* monoclinic CsCuScCl5 in C2/c: r²SCAN+rVV10 EFG tensor eigenvalue V<sub>zz</sub> for Cs 8.29 ×10²¹ V/m², EFG asymmetry parameter η at the Cs site 0.39, Cs quadrupolar coupling magnitude 0.688 MHz, highest-frequency Cs NQR line 0.145 MHz, EFG tensor eigenvalue V<sub>zz</sub> for Cu -1.04 ×10²¹ V/m², EFG asymmetry parameter η at the Cu site 0.23
* C<sub>6</sub>H<sub>16</sub>N<sub>4</sub>O<sub>6</sub> in P2<sub>1</sub>/c, no. 14: r²SCAN+rVV10 atomic volume 8 Å3/atom [measured: volume = 8.22 Å³/atom (150 K, diffraction)]
* BaNiRuP<sub>2</sub> in I-4m2, no. 119: r²SCAN average partial charge on barium by Bader partitioning 1.30 e, average partial charge on nickel by Bader partitioning 0.15 e, average partial charge on ruthenium by Bader partitioning -0.07 e, average partial charge on phosphorus by Bader partitioning -0.69 e
* Hf<sub>2</sub>RhIr in Pmmn, no. 59: r²SCAN width of the hyperbolic region 0.00 eV, avg. Im ε<sub>inter</sub> for λ from 800 to 2500 nm 36
* Rb<sub>6</sub>GeBr<sub>8</sub> in R-3, no. 148: r²SCAN+rVV10 Rb 4p orbital occupancy per atom 6.0, occupied Rb 4p band center relative to the valence band maximum -9.67 eV, Ge 4s orbital occupancy per atom 2.0, occupied Ge 4s band center relative to the valence band maximum -5.82 eV, Ge 4p orbital occupancy per atom 1.6, Br 4p orbital occupancy per atom 5.7
* Ca<sub>2</sub>Pt<sub>2</sub>AlSn<sub>3</sub> in Cm, no. 8: r²SCAN imaginary part of the interband dielectric function at 3 eV 13, imaginary part of the interband dielectric function at 5 eV 6.8
* CaAu<sub>8</sub> in I4/mmm, no. 139: r²SCAN average partial charge on calcium by Bader partitioning 1.41 e, average partial charge on gold by Bader partitioning -0.18 e
* Na<sub>2</sub>MgS<sub>2</sub> in Ibam, no. 72: r²SCAN shifted to the HSE06 gap refractive index along the a axis at 589 nm 1.98, refractive index at 589 nm for light polarized along b 1.93, index of refraction for c-polarized light (589 nm) 2.00